Simulation summary

[PBEsol] Ti5MoCu4 (P4/mmm) (remark: without LO-TO splitting): highest Γ-point phonon frequency = 278 cm⁻¹
[HSE06+D3] As1 Br1 Te1 (C2/m, No. 12): theoretical band gap = 0.80 eV
[r2SCAN+D3(BJ)] HfTe2 (hafnium ditelluride) (P63mc, No. 186), +1.6% equibiaxial strain in (0001): ΔE vs. the undeformed cell = 4.059 meV per atom, average in-plane normal stress (+ tensile, − compressive) = 1.385 GPa
[vdW-DF3-opt1] O9 Pb3 Ti2 Zr1 (Cmmm, No. 65), at 6 GPa: electron band mass = 0.68 m_e
[vdW-DF-cx] In3 O8 Sc1 Sr2 (R-3m, No. 166), at the lattice parameters of Sr2In3GaO8: theoretical E_g^dir = 2.263 eV
[LDA+U] VSe (vanadium monoselenide) (Cmcm, No. 63), uniaxial [010] strain of +3%, laterally clamped: net spin moment = 0.00 μ_B/atom
[HSE06] Cu4 Ge1 Ni2 O10 Si1 (Cm, No. 8), uniaxially strained by +0.75% along [001]: largest on-site spin moment = 1.735 μB
[HSE06] KCoF3 (potassium cobalt fluoride) (P4/mmm, No. 123): largest on-site spin moment = 2.775 μB [expt.: ordered moment 3.33 μB (powder, for Co, neutron diffraction)]
[MACE-MPA-0 (machine-learned potential)] In2TeSe (Fmmm), -2.25% biaxial strain in the (010) plane: ΔE vs. the undeformed cell = 5.932 meV per atom, average in-plane normal stress (+ tensile, − compressive) = -1.362 GPa
[r2SCAN+rVV10] Se1 Sn2 Ta1 Te7 V1 (Pm, No. 6), at 8 GPa: density of states within about 0.4 eV of the Fermi energy = 0.440 states/eV per atom
[rVV10] C4H8N3O4P (P1, No. 1) (remark: doubtful): electron band mass = 4.73 m_e
[HSE06] Fe1 Ge1 Mn1 Rh1 (F-43m, No. 216), -2.4% biaxial strain parallel to (111), zero out-of-plane strain (remark: doubtful: the cells may be in different spin or electronic states, so their differences needn't come from the stated change): density of states within about 0.2 eV of the Fermi energy = 0.226 states/eV per atom, near-E_F spin polarization = 48.86 %, largest on-site spin moment = 3.722 μB